First-principles data

Formula	Symmetry	System	Functional	Remark	Result	experimental value
Ba4ZrTi3O12	I4mm	holes	r2SCAN with spin–orbit coupling	-	maximum PF/τ at room temperature 13 ×10¹⁰ W/(m K² s); maximum PF/τ at 600 K 30 ×10¹⁰ W/(m K² s); maximum PF/τ at 900 K 44 ×10¹⁰ W/(m K² s)	-
Sr2SiO3Cl2	I4/m	-	r²SCAN	-	average second-order on-site IFC of Sr atoms 98 N/m; average second-order on-site IFC of Si atoms 740 N/m; average second-order on-site IFC of O atoms 306 N/m; average second-order on-site IFC of Cl atoms 51 N/m	-
rankinite (Ca3Si2O7)	-	O 1s XPS peak	HSE06	-	VBM-referenced binding energy (BE) 527.12 eV	-
Ba2PN3	P-1	-	r²SCAN	-	average second-order on-site IFC of Ba atoms 91 N/m; average second-order on-site IFC of P atoms 632 N/m; average second-order on-site IFC of N atoms 254 N/m	-
Mo2Sb2O11	R-3m	-	r2SCAN+rVV10	has imaginary modes; without LO-TO splitting	ω_max(Γ) 1031 cm-1	-
Zr2NiRuBi2	I-42d	-	r²SCAN	signs depend on the cell's orientation	d14 (SHG) 165 pm/V	-
Na3Sn2ClF6	R-3c	-	r²SCAN	-	frequency of the highest phonon mode 509 cm-1; maximum ωLO(Γ) 509 cm-1; average phonon frequency ⟨ω⟩ 207 cm-1; Debye temperature from the mean lattice vibrational frequency 396 K; maximum phonon gap 82 cm-1; ZPVE 38.4 meV per atom	-
CuAlP2Se6	R3	calculated at 300 K	r2SCAN+rVV10	-	frequency below which phonons contribute 50% of κL in 100 nm grains 44 cm-1; frequency below which phonons contribute 90% of κL in 100 nm grains 87 cm-1	-
SrAl2Se2S2	Cccm	-	r2SCAN and r2SCAN+rVV10	-	static k value 8.3	-
Mg2Mn2Ta2O9	P-3c1	at 600 K	r2SCAN+U	-	median phonon MFP for thermal transport 22 nm; median group velocity of heat-carrying phonons 3.1 km s⁻¹; τ_median of heat-conducting phonons 5.3 ps	-
zircon-type CeSiO4	-	hole-type charge carriers	r2SCAN with spin–orbit coupling	-	Seebeck coefficient at 600 K and a carrier concentration of 1e+18 cm⁻³ 819 μV/K; Seebeck coefficient at 600 K and a carrier concentration of 1e+19 cm⁻³ 621 μV/K; Seebeck coefficient at 600 K and a carrier concentration of 1e+20 cm⁻³ 422 μV/K; Seebeck coefficient at 600 K and a carrier concentration of 1e+21 cm⁻³ 226 μV/K	-
AgAlSnSe4	I-4	calculated at 300 K	r2SCAN+rVV10	-	phonon thermal conductivity (κph) 2.0 W/mK; isotopically pure lattice thermal conductivity 2.0 W/mK; lattice thermal conductivity including grain-boundary scattering (100 nm grains) 1.2 W/mK; thermal diffusivity α (lattice only) 1.4 mm²/s; isochoric heat capacity per unit volume 1.46 MJ/(m³ K); anharmonic phonon linewidth as a percentage of phonon frequency (weighted by heat capacity) 2.2	-
Cu2CdGeTe2S2	C2	hole-type charge carriers	r2SCAN with spin–orbit coupling	The undoped crystal's own electrons and holes change the coefficient by 10 μV/K or more up to 10¹⁸ per cm³ at 600 K and up to 10¹⁹ at 900 K, and the second set's often at heavier doping and lower temperature too. Those values, of which some even have their sign reversed, hang on the gap, and on giving electrons and holes the same relaxation time. r2SCAN usually makes a gap too narrow. HSE06 gives these bands a gap of 0.97 eV	(S²σ/τ)_max at room temperature subject to abs(S) ≥ 100 μV/K 7.3 ×10¹⁰ W/(m K² s)	-
Ba2FeV2O8(OH)	P2_1/m	-	r2SCAN+U	has imaginary modes; without LO-TO splitting	ω_max(Γ) 3339 cm-1	-
ZnBeSe2	P3m1	calculated at 300 K	r²SCAN	-	frequency at 50% cumulative lattice thermal conductivity 57 cm-1; frequency at 90% cumulative lattice thermal conductivity 128 cm-1	-
YB4	P4/mbm	-	r²SCAN	-	pressure coefficient dω/dp of the highest optical phonon 8.9 cm-1/GPa; Grüneisen parameter of the highest-frequency mode 1.32; lowest mode gamma of vibrations at 50 cm-1 or higher 0.37; K0 183 GPa	bulk modulus = 185 GPa (powder, high-pressure X-ray diffraction)